GaAl2As2Sb [Imm2], (010) surface, 6.2 Å film by HSE -> calculated smallest valence-to-conduction band gap at the same k-point 1.446 eV
Sn2CaS5 [Pmmn, no. 59], nanosheet, 2-layer by HSE06+D3(BJ) -> calculated smallest valence-to-conduction band gap at the same k-point 2.320 eV, directionally averaged hole effective mass (harmonic mean) 0.669 m_0
NiW2B2(010) [Immm, no. 71], 4.5 Å thick layer by HSE12s (remark: doubtful) -> calculated smallest valence-to-conduction band gap at the same k-point 0.620 eV
ordered Cs0.5Rb0.5LaO2(11-20) [P-6m2, no. 187], 5.6 Å thick layer by r²SCAN -> calculated smallest valence-to-conduction band gap at the same k-point 1.807 eV
Ba2MgBi2 [Ibam] by vdW-DF2 -> calculated smallest valence-to-conduction band gap at the same k-point 0.666 eV
ZnLi2SiS4(100) [I-4, no. 82], 5.5 Å thick layer by HSE -> calculated smallest valence-to-conduction band gap at the same k-point 4.015 eV
MgZn4O5 [Immm], (010) surface, 8.5 Å film by GGA-PBEsol -> calculated smallest valence-to-conduction band gap at the same k-point 1.207 eV; vs experiment: Zn0.8Mg0.2O (alloy, Fm-3m): smallest direct gap 4.73 eV (film, abstract says band gap)
ordered MoS1.5Se0.5 [Pmc21, no. 26], nanosheet, 4-layer by N12-SX -> calculated smallest valence-to-conduction band gap at the same k-point 0.925 eV